| Crystal | Symmetry | System | Functional | V/N [Å3/atom] | lab value |
|---|---|---|---|---|---|
| LaCoC | Cmcm | - | r2SCAN+rVV10 | 17.9 | - |
| ScPSe | Pnma, #62 | - | r2SCAN+rVV10 | 18.2 | - |
| NaMgH3 | R-3c | - | r²SCAN | 11.0 | NaMgH3 (Pnma): volume = 11.39 Å³/atom (diffraction) |
| GdOCl | Pmmn | - | r2SCAN+rVV10 | 22.2 | - |
| BaAgSb | P4/nmm, #129 | - | r2SCAN+rVV10 | 30.8 | BaAgSb (P63/mmc): volume = 30.99 Å³/atom (diffraction) |
| LiSrBr3 | Pnma, #62 | - | r2SCAN+rVV10 | 26.6 | - |
| TaS2Br2 | P-1 | - | r2SCAN+rVV10 | 24.4 | - |
| ordered Mg0.5Zn0.5Pt | P4/mmm, #123 | - | r²SCAN | 14.8 | - |
| Sc6F11 | R-3m, #166 | - | r2SCAN+rVV10 | 29.8 | - |
| L10 PdHg | - | - | r²SCAN | 17.5 | volume = 16.91 Å³/atom (diffraction) |
| KCu3Te2 | C2/m | - | r2SCAN+rVV10 | 22.8 | volume = 23.66 Å³/atom (diffraction) |
| LiMg3 | Fm-3m, #225 | - | r²SCAN | 21.3 | - |
| HgICl | Pmmn, #59 | - | rev-vdW-DF2 | 33.8 | - |
| LaSmThAl6 | R3m, #160 | - | r²SCAN | 23.1 | - |
| LiIO2Cl2 | Cmcm, #63 | - | r²SCAN | 18.6 | - |
| AcGaO3 | R-3c, #167 | - | r²SCAN | 12.3 | - |
| Al3As2P | Cmc21, #36 | - | r²SCAN | 22.1 | - |
| Li2ZnS2 | P3m1, #156 | - | r2SCAN+rVV10 | 16.3 | - |
| Ra7Ba25O32 | Pm-3m, #221 | - | r²SCAN | 21.8 | - |
| ordered AuIn2Ga0.5Al0.5 | Amm2, #38 | - | r²SCAN | 22.4 | - |
| Zr3Tl2N2 | P63mc, #186 | - | r2SCAN+rVV10 | 17.0 | - |
| ZrBe4Al8H | I4/mmm, #139 | no spin | r²SCAN | 13.1 | - |
| ScZrF7 | P42nm, #102 | - | r²SCAN | 13.9 | - |
| Lu3Ir | Pnma, #62 | - | r²SCAN | 24.5 | - |
| AcCuSn | P63/mmc, #194 | - | r²SCAN | 27.4 | - |
| Cu2BeS2 | P41212, #92 | - | r²SCAN | 16.1 | - |
| Cs3Sr2Al10Ge2 | I4/mmm | - | r2SCAN+rVV10 | 31.3 | - |
| CaZnP2O7 | C2 | - | r²SCAN | 11.6 | - |
| ThNi2 | P6/mmm | - | GGA-PBE | 18.4 | volume = 17.34 Å³/atom (diffraction) |
| TlAsSe2 | P1 | - | r²SCAN | 30.2 | TlAsSe2 (P21/c): volume = 27.29 Å³/atom (293 K, diffraction) |
| La4NiN | Cmcm, #63 | - | r²SCAN | 26.3 | - |
| Cu5Zn2Sc2S8 | Pm, #6 | - | r²SCAN | 17.9 | - |